First-principles data

tetragonal Mn2TmGe2 (space group I4/mmm, #139), +3% equibiaxial strain in (110)
functional: SevenNet-0 (machine-learned potential)
atomic volume: 17.2 Å3/atom

monoclinic Al6NiCoPt2 (space group Pm, #6), +3% equibiaxial strain in (001)
functional: r2SCAN
a-axis length: 5.206 Å
b lattice parameter: 4.219 Å
unit-cell edge length c: 6.952 Å
D_calc: 7.283 g/cm^3
mean distance to the closest neighbouring atom: 2.462 Å
minimum first-shell distance around Pt: 2.514 Å

UTi2 (space group Fd-3m)
functional: LDA
lowest ω_opt(Γ) (< 0 if imaginary): 74.40 cm⁻¹

CuAu-ordered Ga2PAs, -2% equibiaxial strain in (001)
functional: PBEsol
atomic volume: 20.8 Å3/atom

corundum-type Ta2Mg4O9, ε_biax = +1.5% in the (0001) plane, all other strains zero
functional: PBEsol
electron effective mass m*: 0.98 m₀

Sr3Ca3HfO8 (space group C2/m), +2% uniaxial strain along [001]
functional: CHGNet 0.3.0 (machine-learned potential)
ΔE vs. the undeformed cell: 2.099 meV/atom
σ (uniaxial, tension positive): 2.082 GPa

trigonal Al3YB2N6 (space group P3m1, #156), at a pressure of 10 GPa
functional: rev-vdW-DF2
hole effective mass (harmonic mean over directions): 0.758 m₀

K2OsBr6 (space group Fm-3m)
functional: MN15-L
net spin moment: 0.22 μB/atom

orthorhombic CoLi4N2 (space group Immm, #71)
functional: HSE06
net spin moment: 0.43 μB/atom

WMo3CrC5 (space group Amm2)
functional: LAK
average DOS within approximately ±0.2 eV of the Fermi level: 0.203 states/eV per atom

rhombohedral AlAg2NaCl6 (space group R3, #146), ε_biax = +2.4% in the (10-10) plane, all other strains zero
functional: PBEsol
electron effective mass m*: 0.33 m₀

hexagonal CoMoGe (space group P6_3/mmc, #194), at a pressure of 6 GPa
functional: r2SCAN
atomic volume: 12.8 Å3/atom

tetragonal Ti2SrBaO6 (space group P4mm, #99), +1.6% equibiaxial strain in (001)
functional: r2SCAN
calculated energy gap: 2.11 eV
measured: Ti2SrBaO6 (alloy, Pm-3m): band gap 3.46 eV (film, optical absorption edge)

monoclinic SrBaNH (space group Cm, #8)
functional: PBEsol+D3(BJ)
calculated energy gap: 1.79 eV

orthorhombic AlScGa4Y2N8 (space group Amm2, #38)
functional: TASK
calculated energy gap: 2.57 eV

orthorhombic PbSrBaF6 (space group Imm2, #44), +2% strain along [100], no Poisson relaxation
functional: HSE06
calculated lowest direct band-gap energy E_dir: 6.770 eV
ΔE vs. the undeformed cell: 1.717 meV/atom
σ (uniaxial, tension positive): 1.956 GPa